Cr3C2 (Pnma): theory against experiment

Volume. In the lab it is 9.02 Å³/atom (diffraction) and 8.98 Å³/atom (diffraction). Calculations give 8.79 Å³/atom with BEEF-vdW, 8.401 Å³/atom with HSE, 8.57 Å³/atom with vdW-DF-cx, 8.5 Å³/atom with GGA-PBEsol, 9.1 Å³/atom with BLYP, 9.28 Å³/atom with vdW-DF2, 8.79 Å³/atom with r2SCAN+D3, 8.64 Å³/atom with PET-OMATPES (a learned potential that was trained on r2SCAN), at its own relaxed structure and not DFT's, 8.75 Å³/atom with GGA-PBE, 8.31 Å³/atom with DFT-LDA, 8.91 Å³/atom with r²SCAN, 8.86 Å³/atom with revPBE, 9.18 Å³/atom with PBE0 and 8.47 Å³/atom with revPBE+D3.

Shear modulus. In the lab it is 182 GPa (polycrystal, ultrasonic interferometry). Calculations give 177 GPa with OFR2, 190 GPa with AM05, 186 GPa with GGA-PBEsol, 162 GPa with rVV10, 166 GPa with r²SCAN, 175 GPa with vdW-DF3-opt2, 171 GPa with SCAN, 164 GPa with RPBE, 191 GPa with revPBE+D3, 193 GPa with DFT-LDA, 170 GPa with GGA-PBE, 170 GPa with r2SCAN+rVV10, 174 GPa with rev-vdW-DF2 and 172 GPa with r2SCAN+D3.

Density. Measurements give 6.68 g/cm³ (288 to 298 K), 6.7 g/cm³ (298 K) and 6.657 g/cm³ (tongbaite, calculated from X-ray cell). Calculations give 7.04 g/cm³ with GGA-PBEsol, 6.827 g/cm³ with GGA-PBE and 6.71 g/cm³ with r²SCAN.

Poisson's ratio. Experiment gives 0.26 (polycrystal, ultrasonic interferometry), 0.28 and 0.22 (orthorhombic). Calculations give 0.274 with GGA-PBE, 0.216 with r2SCAN+rVV10, 0.19 with HSEsol, 0.277 with vdW-DF3-opt2, 0.267 with revPBE+D3, 0.21 with r²SCAN, 0.271 with AM05, 0.274 with GGA-PBEsol, 0.278 with DFT-LDA, 0.285 with vdW-DF2, 0.271 with BEEF-vdW, 0.215 with r2SCAN+D4, 0.271 with PBE+D3 and 0.277 with rVV10.